Computed values

When Mg3HgN2O (space group P4/mmm) is calculated with DFT-HSE06, the average volume per atom is 11.8 Å^3/atom.
When Bi2O5 (space group C2/c) is calculated with DFT-r2SCAN, the average volume per atom is 13.5 Å^3/atom.
When iron platinum (FePt) (space group Pm-3m) is calculated with vdW-DF-cx (remark: not the ground state), the magnetization M is 1.69 μ_B/atom. When FePt (P4/mmm) is measured, the saturation moment per atom is 1.7 μB (magnetization).
When InLuGe2O7 (space group C2/m) (lattice parameters set to InScGe2O7 values) is calculated with DFT-PBEsol, the median optical excitation energy is 9.526 eV.